Simulation summary

BaPbZr2O6 (Amm2) by MACE-MPA-0 (machine-learned potential) => cell volume per atom 15 Å³/atom
RuAl (Pm-3m), on the lattice of RuSi by LDA => density of electronic states g(E) within roughly 0.2 eV on either side of the Fermi level 0.695 states/eV per atom, average electron speed at the Fermi level 6.225 10⁵ m/s
Na2TaNbO6 (P4/m), +3% biaxial strain in the (001) plane by HSE06@PBE => calculated lowest direct band-gap energy E_dir 3.758 eV
4H-SiC (P63mc), +1.5% biaxial strain in the (0001) plane by PBE (remark: without LO-TO splitting) => ω_max(Γ) 881 1/cm; vs expt.: unstrained SiC (3-layer polytype, F-43m): highest zone-centre phonon = 795 cm⁻¹ (Raman)
VPt2Se4Te2 (C2/m), +0.8% uniaxial strain along [010] by PBE+D3(BJ) => density of electronic states g(E) within roughly 0.2 eV on either side of the Fermi level 0.556 states/eV per atom, degree of spin polarisation around EF 60.57 %, maximum spin magnetic moment on a single atom 1.536 Bohr magnetons, total energy per atom referenced to zero strain 0.361 meV/atom, tension-positive uniaxial stress 0.644 GPa
tungsten disulfide, sheet by PET-OMat-S+D3(BJ) (machine-learned potential) (remark: without LO-TO splitting) => ω_max(Γ) 432 1/cm
SnSiO4 (C2), at 4 GPa by r2SCAN+rVV10 => electron band mass 0.52 m0
GaIn2N3 (P3m1) by PET-OMAD-S (machine-learned potential) => formation energy from the elements -0.1 eV per atom
KBa3V4O12 (Pmmm) by PBE+U => cell volume per atom 12 Å³/atom
BaNi2GeSn (I4mm), +1% uniaxial strain along [110] by PBE => mean transverse strain ε_trans -0.422 %
Li2NbSe2 (P-4m2), P-4m2 order with 100% unlike pairs by MS2 (remark: doubtful: it includes the strain energy of another functional's geometry) => energy difference ΔE with respect to the P-4m2 arrangement having 67% dissimilar-atom pairs -5.151 meV/atom
Co6HgSn (R-3m) by PBEsol => formation energy from the elements 0.3 eV per atom
Zr2Ni (I4/mcm), at 4 GPa by PET-OMAD-S (machine-learned potential) => cell volume per atom 17 Å³/atom; vs expt.: Zr2Ni (I4/mcm) at ambient pressure: volume = 18.47 Å³/atom (diffraction)
ZnSiO3 (R32), +4.5% uniaxial strain along [11-20], other dimensions held by PBEsol => mean NN distance 1.844 Å, smallest first-neighbour distance of oxygen 1.769 Å, distance from O to its farthest first-shell neighbor 1.984 Å
YLu3Ni4Sb4 (P-43m), at 3 GPa by r²SCAN => lowest q = 0 optical phonon frequency ν_opt (minus sign if imaginary) 88.50 1/cm
Cu2NF (P-4m2) by PBEsol => cell volume per atom 11 Å³/atom
InGaAl2O6 (Cm), -2% uniaxial strain along [100] by PBE+D3 => electron band mass 0.27 m0
HfSnSe4, sheet, +2% uniaxial strain along a shortest lattice vector, other dimensions held by optB86b-vdW => work function 6.1 eV
ScGe2SbS5, sheet by HSE06 (remark: doubtful: the run may have ended in a false, metastable or unconverged electronic or spin state) => ionization energy 6.7 eV
AuCuSn2 (P-6m2), +0.8% biaxial strain in the (0001) plane by MACE-MPA-0 (machine-learned potential) => total energy per atom referenced to zero strain 0.981 meV/atom, mean biaxial stress (tension positive) 0.903 GPa
Sn3Sb4 (P63/m), at 4.5 GPa by HSE06 => calculated bandgap 0.0 eV
orthorhombic germanium monosulfide by LDA => formation energy from the elements -0.4 eV per atom; vs expt.: formation enthalpy = -0.358 eV/atom (orthorhombic)
Ta3NbN4O4 (Cm), -2% biaxial strain in the (100) plane by HSE06@PBE => calculated bandgap 3.5 eV
Co3Ni5B4 (Amm2) by PBEsol => density of electronic states g(E) within roughly 0.4 eV on either side of the Fermi level 0.918 states/eV per atom, degree of spin polarisation around EF -20.28 %, maximum spin magnetic moment on a single atom 0.607 Bohr magnetons
Ca3SeTe2 (P-6m2) by PBEsol => formation energy from the elements -1.7 eV per atom
ScTaO4 (Cmmm) by MACE-MPA-0 (machine-learned potential) => polycrystalline shear modulus in the Voigt-Reuss-Hill approximation 89.82 GPa, Hill-averaged Young's modulus 232.3 GPa
Fe3GaO6 (R3), +0.5% biaxial strain in the (0001) plane by PBE => maximum spin magnetic moment on a single atom 3.790 Bohr magnetons, total energy per atom referenced to zero strain 0.443 meV/atom, mean biaxial stress (tension positive) 1.670 GPa
LuNbSe4 (P-6m2) by PBE+D3(BJ) => cell volume per atom 23 Å³/atom
CoZnO3 (R-3) by B3LYP => maximum spin magnetic moment on a single atom 0.540 Bohr magnetons
Ge4SSe2Te (Pm), +2% uniaxial strain along [100] by PBE0@PBE => calculated bandgap 1.8 eV
BP (F-43m), on the lattice of BAs by HSE06@PBE => calculated lowest direct band-gap energy E_dir 4.106 eV; vs expt.: BP (F-43m): smallest direct gap = 4.25 eV (film, photo- and electroreflectance)
CuAlNBr (R3m), on the lattice of CuAlNCl by PBEsol => mean NN distance 2.039 Å, ⟨dNN⟩ (Br site, 3-fold coordination) 2.590 Å